{"formula": "Pb6S3Se2Te", "sg": "P3m1, no. 156", "xc": "r2SCAN+rVV10", "average volume per atom [Å^3/atom]": 35}
{"formula": "hexagonal LiO", "sg": "P63/mmc", "xc": "BEEF-vdW", "average volume per atom [Å^3/atom]": 8, "experiment": "volume 8.37 Å³/atom (diffraction)"}
{"formula": "V2WMo", "sg": "Fm-3m, no. 225", "xc": "GGA-PBEsol", "minimum optical phonon frequency ω_min at the Γ point (imaginary modes negative) [cm^-1]": 195.4}
{"formula": "CaLa2Pd3", "sg": "P4/mmm, no. 123", "xc": "PET-OMat-S (machine-learned potential)", "average volume per atom [Å^3/atom]": 24}
{"formula": "AlBP2", "sg": "P-4m2, no. 115", "xc": "r²SCAN", "remark": "without LO-TO splitting", "highest-frequency Γ mode without LO–TO splitting [cm^-1]": 673}
{"formula": "CdSn4Se4Te", "sg": "Imm2, no. 44", "case": "on the lattice of CdZn4Se4Te", "xc": "HSE06", "calculated bandgap energy [eV]": 0.0}
{"formula": "Ni2TiAl", "sg": "Fm-3m, no. 225", "xc": "LDA", "average volume per atom [Å^3/atom]": 12}
{"formula": "MoS3", "sg": "Pbcn, no. 60", "xc": "HISS", "remark": "doubtful: it relaxed to a cell whose proportions differ from the given one's by over 8%", "calculated bandgap energy [eV]": 2.6}
{"formula": "CdZnHg2STe3", "sg": "Amm2, no. 38", "case": "-1.6% biaxial strain in the (001) plane", "xc": "r²SCAN", "unit cell dimension a [Å]": 4.371, "unit-cell edge length b [Å]": 8.754, "length of lattice vector c [Å]": 12.85, "density [g/cm^3]": 6.715, "⟨d_NN⟩ [Å]": 2.604, "minimum distance from Te to its nearest neighbors [Å]": 2.607}
{"formula": "CuPt-ordered InAlP2", "case": "at 4 GPa", "xc": "GFN1-xTB (tight binding)", "average volume per atom [Å^3/atom]": 23}
{"formula": "V2PtGa", "sg": "P4/mmm", "xc": "r2SCAN+SOC", "enthalpy of formation [eV/atom]": -0.5}
{"formula": "CaMgLaAg", "sg": "F-43m, no. 216", "xc": "r²SCAN", "average volume per atom [Å^3/atom]": 29}
{"formula": "K2CdSnBi2", "sg": "P3m1, no. 156", "case": "on the lattice of K2PbSnBi2", "xc": "HSE06", "remark": "without LO-TO splitting", "highest-frequency Γ mode without LO–TO splitting [cm^-1]": 167}
{"formula": "Ta2O5", "sg": "Pmmn", "case": "-2% biaxial strain in the (001) plane", "xc": "r²SCAN", "maximum first-shell O–neighbour separation r_max [Å]": 2.165, "lattice strain Δd/d_0 of the (001) planes [%]": 1.418}
{"formula": "Rh2FeAl", "sg": "P4/mmm, no. 123", "xc": "MACE-MPA-0 (machine-learned potential)", "enthalpy of formation [eV/atom]": -0.6}
{"formula": "AlHfTaO6", "sg": "P42nm, no. 102", "case": "on the lattice of ScHfTaO6", "xc": "BLYP", "calculated bandgap energy [eV]": 2.8}